{"compound": "BeCNiTh", "space_group": "P4/nmm, #129", "method": "r2SCAN", "cell volume per atom [Å³ per atom]": 14}
{"compound": "La3S3Sb", "space_group": "P213, #198", "method": "r²SCAN+rVV10", "cell volume per atom [Å³ per atom]": 26}
{"compound": "Na2HgS2", "space_group": "Ibam", "method": "r2SCAN", "cell volume per atom [Å³ per atom]": 24}
{"compound": "Br3InMg", "space_group": "Pnma, #62", "experiment": "volume 28.69 Å³/atom (diffraction)", "method": "HSE06", "cell volume per atom [Å³ per atom]": 31}
{"compound": "EuKO2", "space_group": "R-3m, #166", "method": "r2SCAN", "cell volume per atom [Å³ per atom]": 17}
{"compound": "protactinium monocarbide", "space_group": "Pmmm, #47", "method": "r²SCAN+rVV10", "cell volume per atom [Å³ per atom]": 18}
{"compound": "IrRhV2", "space_group": "Amm2, #38", "method": "r2SCAN", "cell volume per atom [Å³ per atom]": 14}
{"compound": "Nb3Rh17", "space_group": "R-3m, #166", "method": "PBE", "cell volume per atom [Å³ per atom]": 14}
{"compound": "AsCu2NTh", "space_group": "Cmcm, #63", "method": "r2SCAN", "cell volume per atom [Å³ per atom]": 15}
{"compound": "B2NPt2", "space_group": "I4/mmm, #139", "method": "PBE", "cell volume per atom [Å³ per atom]": 15}
{"compound": "sodium lanthanum sulfide", "space_group": "C2, #5", "method": "r2SCAN", "cell volume per atom [Å³ per atom]": 25}
{"compound": "GeVZr", "space_group": "P4/nmm, #129", "method": "PBE", "cell volume per atom [Å³ per atom]": 17}
{"compound": "BaGa2Ir2", "space_group": "I4/mmm, #139", "method": "PBE", "cell volume per atom [Å³ per atom]": 21}
{"compound": "copper thiophosphate", "space_group": "I-42m, #121", "experiment": "Cu3PS4 (Pmn21): volume 17.52 Å³/atom (diffraction)", "method": "r²SCAN+rVV10", "cell volume per atom [Å³ per atom]": 17}
{"compound": "jadeite-type NaAlGe2O6", "space_group": "C2/c", "method": "r2SCAN", "cell volume per atom [Å³ per atom]": 11}
{"compound": "Pb5Sn4Te10", "space_group": "R-3m, #166", "method": "r2SCAN", "cell volume per atom [Å³ per atom]": 34}
{"compound": "AcGe2Ni", "space_group": "Pmmn, #59", "method": "r2SCAN", "cell volume per atom [Å³ per atom]": 21}
{"compound": "orthorhombic germanium monosulfide", "space_group": "Pnma, #62", "experiment": "volume 20.48 Å³/atom (diffraction)", "method": "rev-vdW-DF2", "cell volume per atom [Å³ per atom]": 21}
{"compound": "B10Be2HTa6", "space_group": "P-62m, #189", "system": "no spin", "method": "r2SCAN", "cell volume per atom [Å³ per atom]": 9}
{"compound": "GaS3Y4", "space_group": "I4/mmm, #139", "method": "r2SCAN", "cell volume per atom [Å³ per atom]": 22}
{"compound": "Ga2Ge5Ir3", "space_group": "I4/mmm, #139", "method": "r2SCAN", "cell volume per atom [Å³ per atom]": 17}
{"compound": "hexagonal tungsten carbide", "experiment": "volume 10.38 Å³/atom (diffraction)", "method": "r2SCAN", "cell volume per atom [Å³ per atom]": 10}
{"compound": "FSSm", "space_group": "P4/nmm, #129", "experiment": "volume 17.29 Å³/atom (diffraction)", "method": "r2SCAN", "cell volume per atom [Å³ per atom]": 17}
{"compound": "CsF6InMg", "space_group": "Imma, #74", "method": "r2SCAN", "cell volume per atom [Å³ per atom]": 17}
{"compound": "Cu3K3SSe2", "space_group": "Cmcm, #63", "method": "r²SCAN+rVV10", "cell volume per atom [Å³ per atom]": 23}
{"compound": "BeCsPSe4", "space_group": "I-4, #82", "method": "r²SCAN+rVV10", "cell volume per atom [Å³ per atom]": 28}
{"compound": "CePH", "space_group": "P63/mmc", "method": "r²SCAN+rVV10", "cell volume per atom [Å³ per atom]": 16}
{"compound": "LuMo4Na5O16", "space_group": "I41/a, #88", "experiment": "volume 14.04 Å³/atom (diffraction)", "method": "r2SCAN", "cell volume per atom [Å³ per atom]": 14}
{"compound": "HgNaO4P", "space_group": "Cmcm, #63", "method": "r2SCAN", "cell volume per atom [Å³ per atom]": 13}
{"compound": "tetragonal sodium thiophosphate", "experiment": "volume 21.44 Å³/atom (300 K, diffraction)", "method": "r2SCAN", "cell volume per atom [Å³ per atom]": 21}
{"compound": "NbPtAu", "space_group": "I4mm", "method": "r2SCAN", "cell volume per atom [Å³ per atom]": 17}
{"compound": "CdF6Hg2", "space_group": "I4/mmm, #139", "method": "r²SCAN+rVV10", "cell volume per atom [Å³ per atom]": 14}